First-principles data

Formula	Symmetry	System	experiment	Method	Remark	Computed energy band gap [eV]
Rh	Fm-3m	at 6 GPa	Rh (Fm-3m) at ambient pressure: band gap = 0 eV (a metal, no gap)	LDA	-	0.0
CaSO4	F-43m	-	-	GGA-PBEsol	-	5.2
orthorhombic BC2P	P2221	-	-	GGA-PBE	-	0.8
wurtzite SZn	P63mc	initial structure: wurtzite	band gap = 3.91 eV (2H, 2 K, gap at Gamma)	HSEsol	-	3.3
trigonal yttrium aluminum gallium nitride (YAl3Ga2N6)	P3m1	(0001) plane strained biaxially by -2.4%	-	GW (G₀W₀@PBEsol)	-	1.1
rhombohedral zirconium tungsten silicide (Zr4WSi5)	R-3m	-	-	r²SCAN	-	0.0
monoclinic Ge3O8Sn5	Cm	-	-	HSE06@PBE	doubtful: the cell's symmetry or starting geometry may have kept it from a lower structure	2.1
orthorhombic barium strontium hafnium oxide (BaSrHf2O6)	Cmmm	-	-	revPBE	-	3.6
monoclinic H2NbO6Ta	C2/c	-	-	GGA-PBE	-	3.7
rhombohedral Al6AsN5	R32	-	-	optB88-vdW	-	0.7
monoclinic titanium cobalt platinum silicide (Ti2CoPtSi2)	P21/m	+2.4% strain applied along the [100] axis	-	GGA-PBEsol	-	0.0
orthorhombic Ag2HIO	Pnma	-	-	B3LYP	-	2.9